Lattice constant c: theory against experiment

CePd2Zn3 (P6/mmm)
- calculated, PBEsol: 4.309 Å
- expt.: 4.277 Å (X-ray diffraction)

AlB2-type YbB2
- calculated, r2SCAN: 3.837 Å
- expt.: 3.732 Å (hexagonal)

SrBe3O4 (P-62c)
- calculated, PBE: 8.996 Å
- expt.: 8.93 Å (diffraction)

C14 Be2Mo (P63/mmc)
- calculated, PBEsol: 7.262 Å
- calculated, r2SCAN: 7.285 Å
- expt.: 7.35 Å (C14)

LiRuSn4 (I4/mcm)
- calculated, PBE: 11.29 Å
- expt.: 11.17 Å (diffraction)

EuGe2-type SrGe2
- calculated, r2SCAN: 5.166 Å
- calculated, PBEsol: 5.069 Å
- calculated, HSE06: 5.161 Å
- expt.: 5.165 Å (diffraction)

Gd3BWO9 (P63)
- calculated, PBE+U: 5.486 Å
- expt.: 5.403 Å (hexagonal, 300 K, powder XRD)

LaOI (P4/nmm)
- calculated, PBE+D3(BJ): 8.985 Å
- calculated, r2SCAN+D3(BJ): 9.164 Å
- calculated, PBEsol: 9.197 Å
- expt.: 9.126 Å
- expt.: 9.14 Å (PbFCl type)
- expt.: 9.13 Å (PbFCl type)

Sc2Ni12P7 (P-6)
- calculated, r2SCAN: 3.574 Å
- calculated, PBE: 3.595 Å
- expt.: 3.59 Å (diffraction)
- expt.: 3.592 Å (295 K, diffraction)

Na2SrV4O12 (P4/nbm)
- calculated, PBEsol: 4.993 Å
- expt.: 4.962 Å (powder diffraction)

GdFe3 (R-3m)
- calculated, PBEsol: 23.86 Å
- expt.: 24.707 Å (PuNi3 type, X-ray diffraction)
- expt.: 24.62 Å (diffraction)
- expt.: 24.7 Å (rhombohedral)

L10 VRh
- calculated, PBEsol: 3.62 Å
- calculated, r2SCAN: 3.626 Å
- expt.: 3.595 Å (diffraction)

Ni2Mo3O8 (P63mc)
- calculated, PBE: 9.946 Å
- calculated, LDA: 9.496 Å
- calculated, PBEsol: 9.688 Å
- expt.: 9.863 Å (15 K, neutron powder diffraction)
- expt.: 9.88 Å (300 K, powder diffraction)

CsO4Br (I41/amd)
- calculated, HSE06: 15 Å
- expt.: 14.821 Å (diffraction)

MnAs2O6 (P-31m)
- calculated, r2SCAN: 4.686 Å
- calculated, PBE: 4.737 Å
- calculated, PBEsol: 4.653 Å
- expt.: 4.692 Å (neutron powder diffraction)

1T-ZrTe2 (P-3m1)
- calculated, rVV10: 6.736 Å
- calculated, r2SCAN+D3(BJ): 6.708 Å
- calculated, r2SCAN+rVV10: 6.739 Å
- expt.: 6.63 Å (octahedral, metal-rich sample)
- expt.: 6.624 Å (single crystal, single-crystal X-ray diffraction)
- expt.: 6.657 Å
- expt.: 6.624 Å